Calculated properties

When orthorhombic ordered Si0.1Ge0.9 (Imm2) is calculated with r²SCAN, the cell volume per atom is 22.5 Å³/atom.
When rhombohedral YAgOSe (R3m) is calculated with PBEsol, the cell volume per atom is 18.1 Å³/atom.
We ran PBE on cubic Ag2SeBr6 (Fm-3m) and found that its cell volume per atom is 29.6 Å³/atom.
We ran PET-OMAD-S (machine-learned potential) on orthorhombic Ga2AlAs2Sb (Imm2) (uniaxial [100] strain of -2.25%) and found that its cell volume per atom is 24.4 Å³/atom.
When cubic iridium antimonide Ir2Sb (Fm-3m) is calculated with r²SCAN, the cell volume per atom is 18.2 Å³/atom.
We ran PBEsol on tetragonal thallium gallium fluoride TlGaF4 (I-4m2) and found that its cell volume per atom is 17.3 Å³/atom.
When monoclinic ordered Ge0.3125Si0.6875 (Pm) is calculated with PBE, the cell volume per atom is 21.4 Å³/atom.
We ran GFN1-xTB (tight binding) on orthorhombic ordered Sn0.5Ge0.5 (Imm2) and found that its cell volume per atom is 28.2 Å³/atom.
We ran SevenNet-0 (machine-learned potential) on cubic ordered Mg0.5Cd0.5Al2O4 (F-43m) ((001) in-plane biaxial strain of -1.5%) and found that its cell volume per atom is 10.2 Å³/atom.
When Cr3Pt (P63/mmc) is calculated with SevenNet-l3i5 (machine-learned potential), the cell volume per atom is 12.8 Å³/atom. As measured, Cr3Pt (Pm-3n) has a volume of 13.03 Å³/atom (diffraction).
We ran r²SCAN on monoclinic Ge2Bi2SeTe4 (Cm) and found that its cell volume per atom is 32.7 Å³/atom.
We ran PBEsol on cubic YCd3 intermetallic (Fm-3m) (at 1 GPa) and found that its cell volume per atom is 21.6 Å³/atom. As measured, YCd3 (Fm-3m) at ambient pressure has a volume of 25.45 Å³/atom (diffraction).
When tetragonal barium tin lead oxide Ba2SnPbO6 (P4/mmm) is calculated with SevenNet-l3i5 (machine-learned potential), the cell volume per atom is 15.6 Å³/atom.
When orthorhombic nickel gallium antimonide Ni2GaSb (Pmn21) is calculated with PBEsol, the cell volume per atom is 14.7 Å³/atom.
We ran PBE on RbNiCl3 (P63/mmc) (+1% uniaxial strain along [0001]) and found that its cell volume per atom is 26.2 Å³/atom. As measured, unstrained RbNiCl3 (P63/mmc) has a volume of 24.74 Å³/atom (diffraction).
When rhombohedral magnesium aluminum oxide MgAl2O4 (R3m) ((0001) in-plane biaxial strain of -0.5%) is calculated with LAK, the cell volume per atom is 9.4 Å³/atom. When unstrained MgAl2O4 (Fd-3m) is measured, the volume is 9.45 Å³/atom (diffraction).
We ran r²SCAN on tetragonal ordered Hf0.2Ti0.8N (I4/m) and found that its cell volume per atom is 10.0 Å³/atom.
When monoclinic titanium hafnium molybdenum carbide Ti2HfMoC4 (P2/m) (uniaxial [001] strain of +1.2%) is calculated with PET-OMat-S (machine-learned potential), the cell volume per atom is 10.8 Å³/atom.
When monoclinic ordered ZnS0.8Se0.2 (Cm) is calculated with PBEsol, the cell volume per atom is 19.9 Å³/atom.
When orthorhombic calcium lead tin oxide CaPbSn2O6 (Amm2) is calculated with vdW-DF, the cell volume per atom is 14.9 Å³/atom.
When orthorhombic ordered Hf0.5Ti0.5NbO4 (C222) is calculated with MACE-MPA-0 (machine-learned potential), the cell volume per atom is 13.1 Å³/atom.
We ran PBE on trigonal tungsten molybdenum oxide W2MoO9 (P-3m1) ((0001) in-plane biaxial strain of +2%) and found that its cell volume per atom is 14.3 Å³/atom.
When SiMo4Ge7 (Pm) is calculated with PET-OMAD-S (machine-learned potential), the cell volume per atom is 15.2 Å³/atom.
When trigonal scandium copper gallium oxide ScCu2GaO4 (P-3m1) is calculated with PBE+U+D3(BJ)-ATM, the cell volume per atom is 12.0 Å³/atom.